Calculated properties

crystal & symmetry & system & method & remark & result & measured \\
\hline
gamma-germanium nitride & - & - & HSE06@PBE & - & calculated E$_g$^dir 3.389 eV & - \\
PbSe (lead selenide) & - & nanosheet, in-plane strain: +2%, biaxial & PBE & - & electron band mass 0.13 mₑ & - \\
Pb$_2$FeTaO$_6$ (lead iron tantalate) & P4/mmm & +0.8% isotropic strain within the (001) plane & PET-OMat-S (machine-learned potential) & not the ground state & cell volume per atom 13 A^3/atom & - \\
hcp Re & P63/mmc & -0.8% uniaxial strain along [1-100] & PBE & - & cell volume per atom 15 A^3/atom & unstrained Re (P63/mmc): volume = 14.71 Å³/atom (diffraction) \\
orthorhombic NiGe & Pnma & +2.4% uniaxial strain along [100] & PBEsol & - & maximum first-shell Ge–neighbour separation r$_{max}$ 2.485 angstrom; average strain perpendicular to the loading direction -0.911 % & - \\
Mo1 Re1 Se4 & - & nanosheet, using the MoReS$_4$ cell parameters & PBEsol & - & average DOS within approximately ±0.2 eV of the Fermi level 0.387 states/eV per atom & - \\
Sb & Pm-3m & - & r²SCAN & - & a-axis length 3.094 angstrom; ρ 6.826 g cm⁻³; average nearest-neighbour interatomic distance 3.094 angstrom & a = 3.16 Å (diffraction); Sb (R-3m): density = 6.69 g/cm³ (300 K) \\
ordered Si$_{0.5}$Sn$_{0.5}$ & R-3m & - & PBE & - & cell volume per atom 28 A^3/atom & - \\
B2 Ir2 Zn1 & I4/mmm & -1.2% isotropic strain within the (001) plane & PBE & without LO-TO splitting & ω$_{max}$(Γ) 726 cm⁻¹ & - \\
RuCuAl2 & Cmme & +2.4% uniaxial strain along [100], other dimensions held & PBEsol & - & average DOS within approximately ±0.2 eV of the Fermi level 0.515 states/eV per atom; E$_{strain}$ 7.905 meV per atom; uniaxial stress (+ tensile, − compressive) 7.716 GPa & - \\
Al5InN4As2 & Cm & +2.4% uniaxial strain along [001] & RPBE+D3 & - & average DOS within approximately ±0.4 eV of the Fermi level 0.036 states/eV per atom & - \\
ordered MoSe$_{1.25}$Te$_{0.75}$ & P3m1 & - & PET-MAD-S 1.6+D3(BJ) (machine-learned potential) & - & cell volume per atom 22 A^3/atom & - \\
C1 Hf2 N4 Zr3 & I4mm & - & PET-OMat-S (machine-learned potential) & - & heat of formation -1.7 eV atom⁻¹ & - \\
ordered W$_{0.5}$Mo$_{0.5}$Se$_2$ & Pmma & +1% isotropic strain within the (100) plane & PBE+D3(BJ) & - & maximum first-shell W–neighbour separation r$_{max}$ 2.540 angstrom; strain component in the direction normal to (100) -0.384 % & - \\
Cu6SeS5 & P3m1 & at 4.5 GPa & r2SCAN+SOC & - & average DOS within approximately ±0.4 eV of the Fermi level 0.306 states/eV per atom & - \\
Cd1 Mg2 S3 Se1 Zn1 & Cm & +1.2% isotropic strain within the (001) plane & LDA & - & cell volume per atom 23 A^3/atom & - \\